Calculated properties

GdWB2 (C2/m) was studied in r²SCAN, where its V/N equals 13.5 Å3/atom. Within PBE, LaOs₄B₄ (F-43m) is found to have a V/N of 12.8 Å3/atom. Within PBE, Cs₂TiSe₃ (C2/m) is found to have a V/N of 40.9 Å3/atom. In the lab, NaBiF6 (R-3) shows a volume of 16.36 Å³/atom (diffraction). Within r²SCAN, NaBiF₆ (Fm-3m) is found to have a V/N of 19.4 Å3/atom. Within r²SCANh, Lu3CuSiS7 (R3) is found to have a V/N of 22.4 Å3/atom. Within r²SCAN, CsAuAs (Cmce) is found to have a V/N of 33.5 Å3/atom. C2H3NCl4 (P21/m) was studied in r²SCAN+D4, where its V/N equals 17.8 Å3/atom. Co7Mn2Se8 (R3m) was studied in r²SCAN, where its V/N equals 19.9 Å3/atom. Within PBE, LaAuTe (P-62m) is found to have a V/N of 30.7 Å3/atom. Ti₅Cu₄As₄ (I4/m) was studied in r²SCAN, where its V/N equals 14.4 Å3/atom. Within r²SCAN+D4, CuAuCl₄ (Pccm) is found to have a V/N of 24.7 Å3/atom. MgTiF₆ (R-3) (no spin) was studied in r²SCAN, where its V/N equals 13.2 Å3/atom. Within r²SCAN, TlBa₄Cu₃O₈ (P4/mnc) is found to have a V/N of 16.7 Å3/atom. MnCuGe (F-43m) was studied in r²SCAN, where its V/N equals 15.7 Å3/atom. CsRu₂P₂ (I4/mmm) was studied in r²SCAN+rVV10, where its V/N equals 22.4 Å3/atom. Within r²SCAN, Ba₂AcNbO₆ (Fm-3m) is found to have a V/N of 17.2 Å3/atom. LiMgCr₂O₇ (P1) was studied in r²SCAN+U, where its V/N equals 12.0 Å3/atom. Within r²SCAN+U+rVV10, CsMnBrCl₃ (Cmcm) is found to have a V/N of 30.3 Å3/atom. Within r²SCAN+D4, BiAuS₂ (P3₁21) is found to have a V/N of 24.8 Å3/atom. Within r²SCAN+U, Zn₄MnO₅ (P3m1) is found to have a V/N of 12.1 Å3/atom. Within PBE, Rb₂ThO₃ (C2/m) is found to have a V/N of 20.8 Å3/atom. Li₂EuBe₂Ge₂ (R-3m) was studied in r²SCAN+rVV10, where its V/N equals 17.0 Å3/atom. Within r²SCAN, BiCuF6 (R-3m) is found to have a V/N of 11.5 Å3/atom. Within r²SCAN, SrCaMo2O6 (Pmc21) is found to have a V/N of 12.3 Å3/atom. Gd₂FeOs₃ (R-3m) was studied in r²SCAN, where its V/N equals 17.8 Å3/atom. In the lab, CaSO4 (Cmcm) shows a volume of 12.63 Å³/atom (diffraction). Within r²SCAN0, anhydrite (CaSO₄) is found to have a V/N of 12.5 Å3/atom. Within PBEsol, BaGaGe₅ (C2) is found to have a V/N of 24.5 Å3/atom. Within r²SCAN, ScFe₄P₂ (P4₂/mnm) (no spin) is found to have a V/N of 11.7 Å3/atom. Within r²SCAN+U, Tl₇Mn₂F₁₁ (Amm2) is found to have a V/N of 18.9 Å3/atom. Li₃Ga₃(BO₃)₄ (I-43d) was studied in r²SCAN, where its V/N equals 12.8 Å3/atom. Measurements on CuF2 (P21/c) find a volume of 11.45 Å³/atom (diffraction). Within r²SCAN+D4, CuF₂ (P4₂/n) is found to have a V/N of 11.1 Å3/atom. Experimentally, SbOF (Pnma) has a volume of 16.62 Å³/atom (diffraction). SbOF (P2₁/c) was studied in PBE, where its V/N equals 18.1 Å3/atom.